According to PBEsol, HfSnO<sub>4</sub> [No. 65] has a volume of 12.4 Å³/atom.

According to HSE06, FrRb<sub>4</sub>H<sub>5</sub> [No. 71] has a volume of 28.9 Å³/atom.

According to PBEsol, NaBa<sub>3</sub>SrTa<sub>3</sub>O<sub>12</sub> [No. 166] has a volume of 13.8 Å³/atom.

According to PBEsol, Sr<sub>8</sub>RhAu<sub>2</sub> [No. 12] has a volume of 39.3 Å³/atom.

According to PBEsol, ZrTi<sub>2</sub>WC<sub>4</sub> [No. 12] has a volume of 10.6 Å³/atom.

At the HSE06 level, SrH2F4 [Fddd] shows a volume of 12.6 Å³/atom.

At the PET-MAD-S 1.6 (machine-learned potential) level, LaGa<sub>6</sub> [No. 125] (remark: doubtful) shows a volume of 20.4 Å³/atom.

At the PET-MAD-S 1.6 (machine-learned potential) level, ScCu5 [F-43m] shows a volume of 13.1 Å³/atom.

At the PBEsol level, Nb6TeSe [Pm-3] shows a volume of 17.2 Å³/atom.

At the BEEF-vdW level, CuIn [No. 123] shows a volume of 18.5 Å³/atom.

According to PET-OMat-S (machine-learned potential), Ba4PdCuZn2 [P-6m2] has a volume of 38.8 Å³/atom.

According to SevenNet-0 (machine-learned potential), Hf<sub>2</sub>TiVO<sub>8</sub> [No. 44] has a volume of 11.7 Å³/atom.

According to LDA+U, MnAs<sub>2</sub>F<sub>12</sub> [No. 2] has a volume of 11.4 Å³/atom.

According to LAK, MgLa<sub>2</sub>SiO<sub>6</sub> [No. 87] has a volume of 11.2 Å³/atom.

According to PET-OMat-S+D3(BJ) (machine-learned potential), Hg2Zn5Cd3S2Te8 [P1] has a volume of 29.2 Å³/atom.

At the r²SCAN level, K<sub>5</sub>PtAgO<sub>2</sub> [No. 123] shows a volume of 29.0 Å³/atom.

At the PBEsol level, LaScZn<sub>8</sub>Ga<sub>4</sub> [No. 12] shows a volume of 16.7 Å³/atom.

According to PBEsol, YScSe2 [P-3m1] has a volume of 21.6 Å³/atom.

According to PBEsol, KPbF2Br [Cmcm] has a volume of 22.2 Å³/atom.

At the PBEsol level, MnCo<sub>4</sub> [No. 87] (remark: doubtful) shows a volume of 10.3 Å³/atom.

At the SOGGA11 level, chalcopyrite ZnGeAs2 [I-42d] shows a volume of 22.7 Å³/atom. Measurements on ZnGeAs2 (I-42d) find a volume of 22.40 Å³/atom (diffraction).

At the PBEsol level, Mg<sub>2</sub>Pd<sub>3</sub>Zn [No. 123] shows a volume of 14.9 Å³/atom.

According to HSE06, In<sub>2</sub>SbSe [No. 12] has a volume of 26.3 Å³/atom.

At the PET-OMat-S (machine-learned potential) level, AgCuSb [No. 129] shows a volume of 19.1 Å³/atom.